* GeSSe [Cc]: PBEsol ΔE relative to the I212121 configuration -0.238 meV per atom
* tetragonal perovskite barium titanate, [100] axis strained uniaxially by +1%: r2SCAN calculated band gap 2.22 eV; vs expt.: unstrained BaTiO3 (tetragonal, P4mm): band gap = 3.3 eV
* NaSrGa6 [P4/mmm]: MACE-MPA-0 (machine-learned potential) B_0 35 GPa
* ZrWO5 [Pm]: PBEsol mean distance d_avg of the 6 nearest atoms from the W site 1.921 Å
* InScN2 [P3m1]: PBEsol B_0 139 GPa
* KInP2S7 [C2], (010)-plane biaxial strain: -3%: r2SCAN hole effective mass m_h* harmonically averaged over directions 1.329 m_0, strain-induced change in total energy 7.505 meV per atom, average of the two in-plane principal stresses (tension taken as positive) -1.577 GPa
* GeSiO4 [Cmmm], [001] axis strained uniaxially by +1%: GW (G0W0 from PBE) calculated direct gap E_g,dir 5.243 eV
* Ni3AgCu2Sn2 [Cmmm], (100)-plane biaxial strain: -0.8%: PBE volume per atom 14.4 A^3/atom
* SnO [Pmn21], -3% biaxial strain in the (010) plane: GW (G0W0 from PBE) calculated band gap 2.05 eV; vs expt.: unstrained SnO (P4/nmm): band gap = 0.7 eV (indirect, approximate)
* Al5GaWO12 [P1]: PBE (remark: doubtful) CBM effective mass 3.21 m_0
* germanium telluride, two-dimensional (2D) nanosheet: rSCAN ionization potential 4.38 eV
* HfSeTe [P2/m], [100] axis strained uniaxially by +1.2%: PBE+D3(BJ) (remark: without LO-TO splitting) top zone-centre optical mode 204 cm^-1
* ZrGeSi2O8 [P3m1]: PBEsol calculated direct gap E_g,dir 4.101 eV
* tin dioxide [P3_221]: PET-MAD-S 1.6 (machine-learned potential) volume per atom 16.8 A^3/atom; vs expt.: SnO2 (P42/mnm): volume = 11.92 Å³/atom (diffraction)
* Ta5NbN6 [P-6]: PET-OMAD-S (machine-learned potential) lowest Γ-point phonon frequency excluding acoustic modes (imaginary reported as negative) 154.1 cm^-1
* Cr3Mn3Ge2 [P-6m2]: MACE-MPA-0 (machine-learned potential) volume per atom 12.1 A^3/atom